formula & symmetry & case & method & atomic volume [Å^3/atom] & experiment \\
\hline
SnGeSi & Pmm2 & +0.75% uniaxial strain along [001] & PBEsol & 25.4 & - \\
S6SnTa3 & #193 & - & MACE-MPA-0 (machine-learned potential) & 21.6 & - \\
ordered In0.75Ga0.25Se0.5S0.5 & #156 & +3% biaxial strain in the (0001) plane & PET-OMat-S+D3(BJ) (machine-learned potential) & 27.7 & - \\
K3SbS3 & R3c & - & PBEsol & 29.1 & - \\
MoSSe & #187 & - & rev-vdW-DF2 & 19.1 & - \\
ordered Sn0.75Si1.25GeC & #6 & - & PET-OMat-S (machine-learned potential) & 17.6 & - \\
laitakarite (Bi4Se3) & - & - & rev-vdW-DF2 & 30.7 & volume 30.08 Å³/atom (diffraction) \\
CuO6Ti2Zn & #146 & - & PBE & 10.6 & - \\